Formula & Space group & System & lab value & Theory & Remark & Result \\
\hline
As1 Mn1 O1 Sc1 & #129 & ferromagnetic alignment & - & DFT-r2SCAN & - & largest atomic spin magnetic moment 2.140 Bohr magnetons \\
Co1 Pt1 Si1 & #129 & - & - & DFT-r2SCAN & - & cell parameter a 3.576 Å; c-axis lattice parameter 5.905 Å; crystallographic density D$_{x}$ 12.41 g cm⁻³; average nearest-neighbor distance 2.296 Å; minimum distance from Si to its nearest neighbors 2.260 Å; longest Si bond length in the first coordination shell 2.643 Å \\
Au3 V1 & #221 & - & - & r2SCAN+rVV10 & - & atomic volume 16.9 Å³ per atom \\
ordered MgZr$_{0.5}$Ti$_{0.5}$O$_{3}$ & #146 & +1% biaxial strain parallel to (11-20) & - & DFT-HSE06 & - & calculated minimum direct band gap 5.367 eV; median of the energy distribution of optical transitions 9.168 eV \\
As4 Ga2 Sr3 & #15 & - & - & DFT-HSE06 & - & calculated minimum direct band gap 1.474 eV \\
Ca1 Ga4 Pd1 & #63 & - & - & PET-OMat-S (machine-learned potential) & - & G$_{VRH}$ 27.68 GPa; E$_{VRH}$ 72.51 GPa; VRH Poisson's ratio 0.310; longitudinal wave speed c$_{L}$ in a polycrystal 4.045 km s⁻¹; polycrystalline shear wave velocity 2.124 km s⁻¹; Debye characteristic temperature from elastic data 264.2 K \\
Cu2 Sc1 Zn1 & #123 & ordering with P4/mmm symmetry, 33% of pairs unlike & - & AM05 & doubtful: it includes the strain energy of another functional's geometry & energy difference ΔE with respect to the Fm-3m ordered configuration 107.9 meV atom⁻¹ \\
Al7 Co2 Fe2 & #12 & - & - & MACE-MPA-0 (machine-learned potential) & - & G$_{VRH}$ 68.46 GPa; E$_{VRH}$ 175.5 GPa; VRH Poisson's ratio 0.282; longitudinal wave speed c$_{L}$ in a polycrystal 6.850 km s⁻¹; polycrystalline shear wave velocity 3.776 km s⁻¹; Debye characteristic temperature from elastic data 530.7 K \\
F7 Ga1 Rb1 Sc1 & #74 & - & - & DFT-PBEsol & - & electron band mass 0.72 m_e \\
Ti4HfSiN2 & P-6m2 & - & - & SevenNet-0 (machine-learned potential) & - & second-order elastic constant C$_{44}$ 39.26 GPa; VRH Poisson's ratio 0.355; longitudinal wave speed c$_{L}$ in a polycrystal 5.638 km s⁻¹; polycrystalline shear wave velocity 2.673 km s⁻¹; Debye characteristic temperature from elastic data 370.5 K \\
Cl5 La2 Na2 Sb1 & #139 & - & - & evGW@r2SCAN & - & calculated minimum direct band gap 0.613 eV \\
Si1 Te2 & #205 & -1.6% [111] uniaxial strain & - & DFT-r2SCAN & - & density of electronic states g(E) within roughly 0.4 eV on either side of the Fermi level 0.549 states/eV per atom; elastic strain energy 1.441 meV atom⁻¹; uniaxial normal stress (compression negative) -1.087 GPa \\
Nb2 S6 Sn1 & #12 & - & - & r2SCAN+rVV10 & - & atomic volume 21.3 Å³ per atom \\
C4 Cl4 S3 & #2 & - & - & PET-MAD-S 1.6+D3(BJ) (machine-learned potential) & - & G$_{VRH}$ 4.44 GPa; E$_{VRH}$ 11.51 GPa; VRH Poisson's ratio 0.296 \\
VCu2 & Immm & - & - & RPA@PBEsol & doubtful: it includes the strain energy of another functional's geometry & heat of formation 0.12 eV atom⁻¹ \\
Cd3 Cr1 & #221 & - & - & LAK & not the ground state & atomic volume 21.7 Å³ per atom \\
Ge6Si5C3 & Cm & +1% uniaxial strain along [001] & - & SevenNet-0 (machine-learned potential) & doubtful: it relaxed to a cell whose proportions differ from the given one's by over 8% & atomic volume 16.7 Å³ per atom \\
TaIr3Al2 & P4/mmm & at 10 GPa & - & DFT-r2SCAN & - & calculated E$_{gap}$ 0.00 eV \\
pyrite-type SiN$_{2}$ & - & -1.2% [001] uniaxial strain & - & GFN1-xTB (tight binding) & doubtful & electron band mass 1.79 m_e \\
Cu2 Ni6 Zn1 & #69 & - & - & HSE12s & doubtful: it relaxed to a cell whose proportions differ from the given one's by over 8% & atomic volume 12.7 Å³ per atom \\
Ti8Co7Ir & I4/mmm & at 8 GPa & - & DFT-PBEsol & - & total magnetic moment per atom 0.31 μB/atom \\
CuGeF4 & C2/c & at 6 GPa & - & AM05 & - & total magnetic moment per atom 0.17 μB/atom \\
B6 Nb1 W2 & #166 & - & - & rMS-RPBEl & - & atomic volume 9.0 Å³ per atom \\
Al1 Co2 Fe1 & #123 & in the FeCo$_{2}$Sn lattice & unstrained Al1 Co2 Fe1 (L2_1 Heusler, partly disordered, Fm-3m): saturation moment per atom 1.323 μB (SQUID magnetometry) & DFT-r2SCAN & - & total magnetic moment per atom 1.32 μB/atom \\
Br2 H2 Hf2 O1 Te1 & #6 & - & - & GW (G0W0@r2SCAN) & - & calculated E$_{gap}$ 2.40 eV \\
P4 S3 Se2 & #15 & - & - & r2SCAN+D3(BJ) & - & absorption edge at α = 10 μm⁻¹ 1.637 eV; reflectivity at 589 nm 31.66 %; RI at 589 nm 3.367; RI at 193 nm 2.105; k at 193 nm 1.520 \\
Br6 C6 & #14 & - & - & r2SCAN+D3(BJ)-ATM & - & heat of formation 0.04 eV atom⁻¹ \\
C$_{28}$H$_{24}$N$_{2}$O$_{4}$Te$_{4}$ & #2 & - & - & DD-r2SCANH & - & calculated minimum direct band gap 2.224 eV \\
C$_{14}$H$_{16}$Cl$_{2}$N$_{2}$O$_{6}$ & #2 & at 8 GPa & - & r2SCAN+D3(BJ)-ATM & doubtful & direction-averaged hole mass m$_{h}$ (harmonic mean) 3.835 m_e \\
Cd2 Mg1 Te3 & #9 & +0.5% [010] uniaxial strain & - & mBJ & - & calculated minimum direct band gap 2.229 eV \\
Ga1 La1 Ni2 & #194 & - & - & SevenNet-l3i5 (machine-learned potential) & - & B$_{0}$ 88 GPa \\
N & P63/mmc & at 1.5 GPa & - & HSE06+BSE & - & median of the energy distribution of optical transitions 12.62 eV \\